First-principles data

* fluorite-type cobalt disilicide in Fm3̄m, +1.2% biaxial strain in the (001) plane: r2SCAN meta-GGA cell volume per atom 12.6 A^3/atom [experiment: unstrained CoSi2 (Fm-3m): volume 12.87 Å³/atom (diffraction)]
* spinel ZnCr2S4 in Fd-3m: GGA-PBEsol cell volume per atom 17.2 A^3/atom [experiment: volume 17.78 Å³/atom (diffraction)]
* VTaNbC₃ in P3m1: r2SCAN meta-GGA cell volume per atom 10.5 A^3/atom
* ordered Hf₀.₂₅Ti₀.₇₅N in Pm3̄m: vdW-DF-C09 cell volume per atom 10.0 A^3/atom
* PbGeCS in P3m1: rev-vdW-DF2 DOS within ~0.2 eV of EF 0.498 states/eV per atom, average electron speed at the Fermi level 5.316 10⁵ m/s
* SrHf₇ in Pmm2, +0.75% biaxial strain in the (001) plane: GGA-PBEsol DOS within ~0.2 eV of EF 0.869 states/eV per atom, strain energy Es 1.278 meV atom⁻¹, mean in-plane stress (negative in compression) 1.272 GPa
* ordered Ga₀.₇₅Al₀.₂₅P₀.₇₅As₀.₂₅ in R3m, +1% biaxial strain in the (0001) plane: GGA-PBEsol cell volume per atom 21.1 A^3/atom
* LiHg in R3̄m: r2SCAN meta-GGA (remark: doubtful) average electron speed at the Fermi level 11.31 10⁵ m/s
* MgCd2S2Se in P3m1, -2.4% biaxial strain in the (11-20) plane: GGA-PBEsol strain energy Es 7.780 meV atom⁻¹, mean in-plane stress (negative in compression) -1.936 GPa
* Ta₃VSe₁₆I₂ in F222: PET-OMat-S (machine-learned potential) Voigt–Reuss–Hill shear modulus 6.63 GPa, Hill Young's modulus EH 17.47 GPa
* matlockite (PbFCl), at 4 GPa: SCAN (remark: doubtful) orientationally averaged effective hole mass (harmonic average) 0.882 m₀
* CdSnP2 in R3m, -1.6% uniaxial strain along [1-100]: DFT-LDA DOS within ~0.2 eV of EF 0.138 states/eV per atom, strain energy Es 0.908 meV atom⁻¹, σ (uniaxial, tension positive) -0.776 GPa